First-principles data

When SiCl3 (space group R-3) (-0.8% biaxial strain in the (0001) plane) is calculated with rev-vdW-DF2, the mean atomic volume is 28 Å³/atom.

We ran HSE06+BSE on MoO$_{6}$W (space group R3m) (-1.5% biaxial strain parallel to (0001), zero out-of-plane strain) and found that its binding energy E$_{b}$ of the lowest-energy direct exciton is 0.512 eV and its refractive index at 589 nm including excitonic effects is 2.461.

When CaFeAgSi2 (space group I-4m2) is calculated with PET-OMat-S (machine-learned potential) (remark: not the ground state), the G$_{Hill}$ is 46.52 GPa, the isotropic Young's modulus in the Voigt–Reuss–Hill (VRH) scheme is 118.3 GPa, the second-order elastic constant C$_{11}$ is 139.8 GPa, the second-order elastic constant C$_{12}$ is 46.37 GPa, the second-order elastic constant C$_{13}$ is 64.78 GPa and the second-order elastic constant C$_{33}$ is 148.9 GPa.

We ran r2SCAN+D3(BJ) on C$_{20}$H$_{14}$N$_{2}$S$_{6}$ (space group P2$_{1}$/c) (under 3 GPa) and found that its cell length a is 11.75 Å, its lattice constant b is 4.339 Å, its lattice constant c is 17.37 Å, its density ρ is 1.854 g cm⁻³, its mean nearest-neighbour (NN) spacing is 1.235 Å and its minimum first-shell distance around H is 1.079 Å. As measured, C20H14N2S6 (P21/c) has a = 11.984, b = 4.793, c = 18.29 Å (single crystal, 271 K, single-crystal X-ray diffraction, on the paper's own axes).

We ran SOGGA11 on Cd$_{3}$Hg$_{2}$Se$_{4}$Te (space group Imm2) (biaxial ε$_{∥}$ = +2%, (100) plane) and found that its ΔE vs. the undeformed cell is 4.343 meV per atom and its mean biaxial stress (tension positive) is 1.227 GPa.

When Au$_{3}$CuIn$_{3}$Pt$_{3}$ (space group P3m1) is calculated with PBEsol, the density of electronic states g(E) within roughly 0.2 eV on either side of the Fermi level is 0.362 states/eV per atom.

We ran HSE06 on Hg$_{5}$MgS$_{2}$Te$_{4}$ (space group P3m1) and found that its computed E$_{gap}$ is 0.0 eV.

We ran HSE06 on GeSi$_{5}$ (space group P2/c) (biaxial ε$_{∥}$ = +2%, (001) plane) and found that its computed E$_{gap}$ is 0.8 eV.

We ran SCAN on AlAs$_{4}$Ga$_{2}$In (space group I$\bar{4}$) and found that its computed E$_{gap}$ is 1.0 eV.

When SZr (space group P4/nmm) (+2% uniaxial strain parallel to [100]) is calculated with HSE12s, the density of electronic states g(E) within roughly 0.2 eV on either side of the Fermi level is 0.495 states/eV per atom and the Fermi velocity averaged over the Fermi surface is 5.710 10⁵ m/s.

When WSnPtS6 (space group P3m1) is calculated with HSE06, the density of electronic states g(E) within roughly 0.2 eV on either side of the Fermi level is 0.107 states/eV per atom.

We ran rev-vdW-DF2 on S$_{7}$TaTeW$_{3}$ (space group P3m1) and found that its mean atomic volume is 19 Å³/atom.

When mitrofanovite Pt$_{3}$Te$_{4}$ (space group R$\bar{3}$m) is calculated with rev-vdW-DF2, the density of electronic states g(E) within roughly 0.2 eV on either side of the Fermi level is 0.389 states/eV per atom.

When Al$_{5}$Pt$_{2}$Ti (space group I4/mmm) (-2.4% uniaxial strain parallel to [100]) is calculated with HSE06, the mean atomic volume is 15 Å³/atom.

When Cr$_{2}$Se$_{2}$Te$_{2}$Ti (space group Cm) (-0.5% uniaxial strain parallel to [100]) is calculated with PBEsol+DMFT, the largest screened d-shell local moment in the paramagnetic phase is 3.675 Bohr magnetons and the maximum equal-time d-shell moment is 3.852 Bohr magnetons.

When Cr$_{2}$MnO$_{6}$Sn (space group R3) is calculated with BEEF-vdW, the net spin moment is 0.1 μ_B/atom.

We ran PBEsol on Al$_{7}$CoTa$_{2}$Ti$_{2}$ (space group Imm2) (biaxial ε$_{∥}$ = -1%, (001) plane) and found that its density of electronic states g(E) within roughly 0.4 eV on either side of the Fermi level is 0.589 states/eV per atom, its spin polarization near E$_{F}$ is -1.89 %, its maximum site-projected spin moment is 0.432 Bohr magnetons, its ΔE vs. the undeformed cell is 2.424 meV per atom and its mean biaxial stress (tension positive) is -2.547 GPa.

When Al$_{4}$GeSb$_{2}$Se (space group I$\bar{4}$2m) is calculated with PBEsol, the mean atomic volume is 26 Å³/atom.

When As$_{2}$In$_{5}$N$_{3}$ (space group R3m) is calculated with PBEsol (remark: doubtful), the density of electronic states g(E) within roughly 0.2 eV on either side of the Fermi level is 0.138 states/eV per atom.

When C$_{7}$H$_{3}$ClN$_{2}$O$_{2}$ (space group P$\bar{1}$) (biaxial ε$_{∥}$ = +2.25%, (001) plane) is calculated with rVV10, the computed E$_{gap}$ is 2.4 eV.

When C$_{12}$H$_{36}$Br$_{2}$P$_{4}$Tc (space group I$\bar{4}$2m) (under 3 GPa) is calculated with PBEsol, the net spin moment is 0.0 μ_B/atom.

We ran rev-vdW-DF2 on ILi$_{4}$N (space group P4/nmm) and found that its density ρ is 2.170 g cm⁻³, its mean nearest-neighbour (NN) spacing is 1.979 Å, its cell length a is 8.105 Å and its average distance from the Li site to its first coordination shell is 1.817 Å.

We ran PBEsol on GaMnPtRu (space group R3m) and found that its net spin moment is 0.0 μ_B/atom.

We ran PET-OMAD-S (machine-learned potential) on Al$_{5}$As$_{4}$InP$_{2}$ (space group P3m1) (+2% uniaxial strain parallel to [1$\bar{1}$00]) and found that its mean atomic volume is 23 Å³/atom.